DFT results

GaVC2 (R3m, rhombohedral), neutral Ga on the vanadium site, 28-atom supercell | DFT (PBEsol) | theoretical widest gap near the Fermi level: 0.668 eV | theoretical gap between filled and empty levels: 0.000 eV
cubic SrTiO3 (Pm-3m, cubic) | DFT (PBEsol) | theoretical widest gap near the Fermi level: 1.879 eV | theoretical gap between filled and empty levels: 1.879 eV [expt.: band gap 3.22 eV (ellipsometry)]
Na2Ga2Se3 (C2/m) | HSE06@PBE | theoretical widest gap near the Fermi level: 1.834 eV | theoretical gap between filled and empty levels: 1.834 eV
WMoS4 (P-3m1) | DFT-LDA | theoretical widest gap near the Fermi level: 0.714 eV | theoretical gap between filled and empty levels: 0.714 eV [expt.: WMoS4 (alloy, P63/mmc): band gap 1.4 eV (photoluminescence at ambient conditions)]
SnS2 (I4_1/amd, tetragonal) | DFT-LDA | theoretical widest gap near the Fermi level: 0.919 eV | theoretical gap between filled and empty levels: 0.919 eV [expt.: SnS2 (2H): band gap 2.18 eV]
YSc3AlN5 (Cm, monoclinic), neutral interstitial N, 50-atom supercell | PBE0 | theoretical widest gap near the Fermi level: 1.591 eV | theoretical gap between filled and empty levels: 1.591 eV | net spin moment of the cell: 1 μB | largest spin moment on one atom: 0.155 μB
ordered W0.5Mo0.5SSe (P3m1, trigonal) | PBE+D3(BJ) | theoretical widest gap near the Fermi level: 0.640 eV | theoretical gap between filled and empty levels: 0.640 eV [expt.: W0.5Mo0.5SSe (alloy, P63/mmc): optical gap 1.74 eV (nanostructure, UV-Vis absorbance)]
TaNbO5 (Pm) | hybrid DFT (HSE06) | theoretical widest gap near the Fermi level: 3.197 eV | theoretical gap between filled and empty levels: 3.197 eV
MgZn2S2Se (P3m1, trigonal), neutral interstitial Mg, 24-atom supercell | HSE06@PBE | theoretical widest gap near the Fermi level: 1.020 eV | theoretical gap between filled and empty levels: 0.892 eV
K3Ta2NbO9 (P4/mmm, tetragonal), substitutional F impurity at the O site (site 2 of 4), site fraction 1/36 | r2SCAN+D3(BJ) | theoretical widest gap near the Fermi level: 2.153 eV | theoretical gap between filled and empty levels: 0.000 eV
AlBAs2 (P-4m2, tetragonal), substitutional Si impurity at the B site, 25% Si doping | r2SCAN+rVV10 | theoretical widest gap near the Fermi level: 0.790 eV | theoretical gap between filled and empty levels: 0.000 eV
ordered Ge1.5Si1.5N4 (Pm, monoclinic), substitutional C impurity at the N site (site 1 of 8), site fraction 1/16 | PBE0@PBE (remark: doubtful) | theoretical widest gap near the Fermi level: 2.561 eV